DFT results

| compound | space group | theory | remark | bulk modulus [GPa] | measured |
|---|---|---|---|---|---|
| Mo3W3CoIr | R3, No. 146 | PET-OMat-S (machine-learned potential) | - | 267 | - |
| Nb3Sb | Pm-3n | SevenNet-0 (machine-learned potential) | - | 184 | - |
| K4Br3Cl | Im-3m, No. 229 | PBE | - | 17 | - |
| Al5InP3As3 | Pm, No. 6 | PET-OMAD-S (machine-learned potential) | - | 72 | - |
| Cs3RbCl4 | Im-3m, No. 229 | MACE-MPA-0 (machine-learned potential) | - | 17 | - |
| InAl3O6 | R3, No. 146 | PBE | - | 200 | - |
| SnGe4Si | P3m1, No. 156 | PBE | - | 56 | - |
| W | Im-3m | PBEsol | - | 326 | bulk modulus = 323 GPa (298 K) |
| Zn2Ge2As3P | C2, No. 5 | PET-OMat-S (machine-learned potential) | - | 62 | - |
| KH | Fm-3m, No. 225 | PBE | - | 14 | bulk modulus = 15.6 GPa (powder, high-pressure X-ray diffraction) |
| CsAgO | I4/mmm, No. 139 | SevenNet-l3i5 (machine-learned potential) | - | 23 | - |
| TiWMoNi | F-43m, No. 216 | PBE | - | 213 | - |
| zinc-blende CdSe | - | PBE | - | 46 | CdSe (P63mc): bulk modulus = 55 GPa |
| Ga2Al2SbAs3 | Fmm2, No. 42 | PET-MAD-S 1.6 (machine-learned potential) | - | 63 | - |
| TlAg | Pm-3m, No. 221 | PBE | - | 41 | - |
| K2MgH2F2 | I4/mmm, No. 139 | PBE+D3(BJ) | - | 35 | - |
| ZnSe | P4/nmm, No. 129 | LDA | - | 30 | ZnSe (F-43m): bulk modulus = 59.5 GPa |
| Ca2WSeO8 | I-4, No. 82 | PET-OMAD-S (machine-learned potential) | - | 85 | - |
| CdHg2Zn2Te5 | Cm, No. 8 | Stillinger-Weber (force field) | - | 47 | - |
| Sc3CdC | Pm-3m | vdW-DF-cx | - | 100 | - |
| Pd2GeSi | Pmn21, No. 31 | PET-OMat-S (machine-learned potential) | - | 134 | - |
| 3R-MoSe2 | - | GFN1-xTB (tight binding) | doubtful: it relaxed to a cell whose proportions differ from the given one's by over 8% | 44 | MoSe2 (P63/mmc): bulk modulus = 45.7 GPa |
| InGaAl2O6 | Cm, No. 8 | PBE | - | 152 | - |
| Bi2Sb2S3Te2Se | Cm, No. 8 | PET-OMAD-S+D3(BJ) (machine-learned potential) | - | 40 | - |
| Fe3CoPdNi | Amm2 | EAM (force field) | - | 146 | - |
| Y4ScInN6 | Cm, No. 8 | PET-OMAD-S+D3(BJ) (machine-learned potential) | - | 172 | - |
| WMoSi4 | Cmmm, No. 65 | LDA | - | 233 | - |
| ScGe2SbTe5 | P3m1, No. 156 | rVV10 | - | 41 | - |
| Sc3In4GaBAl3N12 | P3, No. 143 | PET-OMat-S (machine-learned potential) | - | 150 | - |
| Pt2Ni2GeSi | P3m1, No. 156 | SevenNet-l3i5 (machine-learned potential) | - | 159 | - |
| luzonite AlGa3As4 | - | PBEsol | - | 70 | - |
| D019 Mg3Sn | - | PBE | - | 41 | - |